Computed values

Compound; Space group; Theory; B_0 [GPa]; experiment
Pb4CGe3; Amm2; DFT (LDA); 54; -
Hg4S3Se; P3m1; DFT-PBEsol; 57; -
fcc Al; -; revPBE+D3(BJ); 95; bulk modulus = 72.2 GPa (fcc, 298 K)
RuCoNi2Si8; P2/m; PET-OMat-S (machine-learned potential); 160; -
Al3Sc5N8; P3m1; PET-MAD-S 1.6 (machine-learned potential); 157; -
Ti2HfC3; C2/m; PET-MAD-S 1.6 (machine-learned potential); 226; -
NbRuO4; Cmmm; PET-OMat-S (machine-learned potential); 215; -
GeSn2SSe2; P3m1; PET-OMAD-S (machine-learned potential); 43; -
HgZnS2; P3m1; optB88-vdW; 61; -
Sc6GaN7; Immm; SevenNet-l3i5 (machine-learned potential); 199; -
Ti2N2O; I4/mmm; DFT (r2SCAN); 182; -
TaTe4; P4/mcc; PET-OMat-S (machine-learned potential); 31; -
Nb2BiCsO7; P4/mmm; MACE-MPA-0 (machine-learned potential); 76; -
NbCrC2; P-6m2; MACE-MPA-0 (machine-learned potential); 304; -
HfGeO4; Pmn21; MACE-MPA-0 (machine-learned potential); 119; HfGeO4 (I41/a): bulk modulus = 242 GPa (high-pressure angle-dispersive powder X-ray diffraction)
Pb2SiGe3; Cm; PET-OMat-S (machine-learned potential); 46; -